Computed values

According to HSE06, Cu3MoAs2 (#115) has an atomic volume of 14.8 Å³ per atom. At the rVV10 level, Bi4P2S3 (#164) shows an atomic volume of 26.5 Å³ per atom. According to r2SCAN+SOC, L12 TaRh3 (-3.6% strain applied along the [110] axis) has an atomic volume of 14.1 Å³ per atom. As measured, unstrained TaRh3 (Pm-3m) has a volume of 14.38 Å³/atom (diffraction). According to rev-vdW-DF2, SbNO (#9) has an atomic volume of 19.7 Å³ per atom. According to HSE06, BaIn2PbCl6 (#146) has an atomic volume of 36.6 Å³ per atom. According to GAM, ScHfN2 (P4/mmm) has an atomic volume of 11.6 Å³ per atom. According to PBEsol, Cd2Zn2S3Se (#156) has an atomic volume of 22.6 Å³ per atom. According to r2SCAN, Y2PtAu (#225) has an atomic volume of 22.0 Å³ per atom. At the LDA level, Li (#225) shows an atomic volume of 19.0 Å³ per atom. Experimentally, Li (Fm-3m) has a volume of 21.35 Å³/atom (diffraction). According to WC, Li4CuNBrCl (#44) has an atomic volume of 16.4 Å³ per atom. According to LDA, CsPbBr3 (#140) ((110) biaxial strain, ε = +0.8%) has an atomic volume of 37.3 Å³ per atom. Experimentally, unstrained CsPbBr3 (Pnma) has a volume of 39.83 Å³/atom (diffraction). At the MACE-MPA-0 (machine-learned potential) level, Ag2GaBSSe3 (#1) ((001) biaxial strain, ε = +1%) shows an atomic volume of 22.0 Å³ per atom. According to PBEsol, Na3RbAg2Bi2 (Pm) has an atomic volume of 30.0 Å³ per atom. At the LDA level, ordered Ba0.5Ca0.5S (#166) shows an atomic volume of 26.1 Å³ per atom. At the r2SCAN+D3(BJ) level, CuNCO (#11) shows an atomic volume of 12.8 Å³ per atom. At the PBEsol level, Ca4Zn2SbAsBi2 (#8) shows an atomic volume of 26.6 Å³ per atom. According to rev-vdW-DF2, tetragonal AgInSe2 has an atomic volume of 28.3 Å³ per atom. When it is measured, the volume is 27.27 Å³/atom (diffraction). According to PET-OMat-S (machine-learned potential), ScZrRuPt (#216) ((001) biaxial strain, ε = +1%) has an atomic volume of 17.8 Å³ per atom. According to PBEsol, Mo2RhNi (#47) has an atomic volume of 13.5 Å³ per atom. At the r2SCAN+SOC level, ZrZn3 (#221) shows an atomic volume of 16.4 Å³ per atom. At the r2SCAN+rVV10 level, CaMg2Sb2O8 (#147) shows an atomic volume of 15.9 Å³ per atom. At the LDA level, Pb2BeSSe2 (Imm2) shows an atomic volume of 21.9 Å³ per atom. At the PET-OMAD-S (machine-learned potential) level, Ba2AlSbO6 (#225) shows an atomic volume of 12.6 Å³ per atom. According to AM05, CdTa2O6 (#44) has an atomic volume of 12.9 Å³ per atom. According to LDA, Sc4O4I3Br (Cm) has an atomic volume of 20.6 Å³ per atom. At the HSE06 level, Sc2S (#129) ((100) biaxial strain, ε = +1.5%) shows an atomic volume of 20.7 Å³ per atom. At the HSE06 level, CsPO3 (Immm) shows an atomic volume of 22.9 Å³ per atom. According to PET-OMat-S (machine-learned potential), ordered YP0.75Sb0.25 (#65) has an atomic volume of 24.5 Å³ per atom. At the r2SCAN level, Cu2MnSiSe4 (#121) ((001) biaxial strain, ε = -0.8%) shows an atomic volume of 21.5 Å³ per atom. At the TM level, Cu4Ni2Sn3Sb3 (#155) (remark: doubtful: the cell isn't fully relaxed) shows an atomic volume of 17.7 Å³ per atom. According to LDA, NaLi3Sn2O6 (P1) has an atomic volume of 12.2 Å³ per atom. According to r2SCAN+D3(BJ), Cs2S (#225) has an atomic volume of 44.4 Å³ per atom. Experiment gives Cs2S (Pnma) a volume of 39.93 Å³/atom (diffraction).